{"compound": "La2CrVS6", "space_group": "P2_1/c, monoclinic", "method": "r2SCAN", "magnetization M [μ_B/atom]": 0.5}
{"compound": "RbYSnTe3", "space_group": "P2_1/m, monoclinic", "system": "119Sn Mössbauer parameters", "method": "r2SCAN+rVV10", "isomer shift (IS) at the Sn site relative to CaSnO3 or SnO2 [mm/s]": 2.83, "quadrupole splitting (QS) at the Sn site [mm/s]": 0.74, "electric field gradient (EFG) Vzz at tin nuclei [×10²¹ V/m²]": -8.66, "quadrupole asymmetry parameter for tin": 0.42}
{"compound": "TlGeBrF6", "space_group": "P1, triclinic", "method": "r2SCAN", "average QTAIM atomic volume of Tl [Å^3]": 17.4, "average QTAIM atomic volume of Ge [Å^3]": 5.5, "average QTAIM atomic volume of Br [Å^3]": 30.6, "average QTAIM atomic volume of F [Å^3]": 14.1}
{"compound": "Pd5Pt3", "space_group": "I-4m2", "method": "r2SCAN", "saturation magnetization [T]": 0.24, "spin polarisation at the Fermi level [%]": -26}
{"compound": "YSc4", "space_group": "I4/mmm, tetragonal", "method": "r2SCAN", "width of the hyperbolic region [eV]": 0.00, "mean interband ε″ (800–2500 nm)": 30}
{"compound": "Rb2NaSnOF5", "space_group": "I4mm, tetragonal", "method": "r2SCAN shifted to the HSE06 gap", "long-wavelength limit of the optical refractive index n∞": 1.50, "high-frequency dielectric constant": 2.25, "optical constant n at 589 nm": 1.51, "birefringence in the long-wavelength limit": 0.035, "birefringence Δn at 589 nm": 0.038, "Vd": 62}
{"compound": "Fe2AsS3", "space_group": "Pm, monoclinic", "method": "r2SCAN", "compression modulus [GPa]": 140}
{"compound": "ordered Mg1.5Zn3.5Al", "space_group": "R-3m, rhombohedral", "method": "r2SCAN", "compression modulus [GPa]": 74}
{"compound": "YScPd4Zn2", "space_group": "R-3m, rhombohedral", "method": "r2SCAN", "mean Bader effective charge QB of Y [e]": 1.76, "mean Bader effective charge QB of Sc [e]": 1.63, "mean Bader effective charge QB of Pd [e]": -0.94, "mean Bader effective charge QB of Zn [e]": 0.19}
{"compound": "Sr4Ta3VO12", "space_group": "Im-3m", "method": "r2SCAN+U", "imaginary part of the interband dielectric function at 0.5 eV": 0.55, "imaginary part of the interband dielectric function at 0.75 eV": 0.05, "imaginary part of the interband dielectric function at 1 eV": 0.00, "imaginary part of the interband dielectric function at 1.25 eV": 1.5, "imaginary part of the interband dielectric function at 1.5 eV": 21, "imaginary part of the interband dielectric function at 2 eV": 1.2}
{"compound": "SrYAg10", "space_group": "Pmmm, orthorhombic", "method": "r2SCAN", "imaginary part of the interband dielectric function at 0.5 eV": 71, "imaginary part of the interband dielectric function at 0.75 eV": 42, "imaginary part of the interband dielectric function at 1 eV": 25, "imaginary part of the interband dielectric function at 1.25 eV": 19, "imaginary part of the interband dielectric function at 1.5 eV": 13, "imaginary part of the interband dielectric function at 2 eV": 6.3}
{"compound": "filled skutterudite LaFe4P12", "method": "r2SCAN", "compression modulus [GPa]": 164, "lab value": "bulk modulus 150 GPa (powder, high-pressure synchrotron XRD)"}